Simulation summary

formula, space group, case, functional, remark, highest zone-center phonon frequency [cm-1], lab value
rock salt indium(III) phosphide, Fm3̄m, -, GGA-PBEsol, without LO-TO splitting, 172, "InP (F-43m): highest zone-centre phonon 304 cm⁻¹ (at room temperature, by Raman scattering, on a single crystal)"
molybdenum triselenide, Imma, -, r²SCAN, without LO-TO splitting, 275, -
Nb5Mo, Cmmm, -, HSEsol, "doubtful: differences from other cells or methods may come from unequal k-meshes, smearings or other settings; without LO-TO splitting", 250, -
Ti₂V₃, Fmmm, -, GGA-PBEsol, without LO-TO splitting, 244, -
NbRhCu4, F-43m, at 3 GPa, HSE12, without LO-TO splitting, 391, -
L12 Au₃Ni, -, -, optB86b-vdW, without LO-TO splitting, 172, -
Hf₂Zr₂CN₃, P4mm, -, PET-OMat-S (machine-learned potential), without LO-TO splitting, 577, -
SrGaAs, P3m1, -, GGA-PBEsol, without LO-TO splitting, 191, -
Mg₃Zn₂Sn, P4/mmm, -, SOGGA, without LO-TO splitting, 237, -
MgIr₂Ga, P4/mmm, "+1.5% equibiaxial strain in (100), other strain components zero", r²SCAN, without LO-TO splitting, 345, -
BaEu₄Sc, P4/mmm, -, GGA-PBEsol, without LO-TO splitting, 155, -
Mg₂CdSc₆In₃, C2/m, -, PET-MAD-S 1.6 (machine-learned potential), without LO-TO splitting, 281, -
LaTi₂PdAu, I4mm, -, HSE, without LO-TO splitting, 242, -
RbNaTeBr₄Cl₂, C2, -, PET-OMAD-S+D3(BJ) (machine-learned potential), doubtful: it relaxed to a cell whose proportions differ from the given one's by over 8%; without LO-TO splitting, 254, -
Cu₅Pb, R32, -, GGA-PBEsol, without LO-TO splitting, 213, -
Mg₂Zn₃S₃Te₂, R3m, +2% uniaxial deformation along [11̄00], GGA-PBEsol, without LO-TO splitting, 355, -
CdP2, Pna21, -, r²SCAN, without LO-TO splitting, 464, "CdP2 (P43212): highest zone-centre phonon 465.7 cm⁻¹ (single crystal, infrared reflectance)"
zinc blende ZnS, -, -, Stillinger-Weber (force field), without LO-TO splitting, 473, "highest zone-centre phonon 277.5 cm⁻¹ (16 K, Raman scattering)"
Ga2InAsSb2, Imm2, "+4.5% uniaxial strain along [001], other dimensions held", GGA-PBEsol, without LO-TO splitting, 214, -
beta-magnesium silicide, -, -2% (111) biaxial strain, r²SCAN, without LO-TO splitting, 313, unstrained Mg2Si (Fm-3m): highest zone-centre phonon 267 cm⁻¹ (at 300 K)
MgZn4Se4Te, Cm, -, GGA-PBEsol, without LO-TO splitting, 289, -
germanium carbide, P4₂/mnm, -, PET-OMAD-S+D3(BJ) (machine-learned potential), without LO-TO splitting, 813, -
Ru₃RhAl₄, Cmmm, -, GGA-PBEsol, without LO-TO splitting, 360, -
LuCN₂F, Cmcm, -, r²SCAN, without LO-TO splitting, 2136, -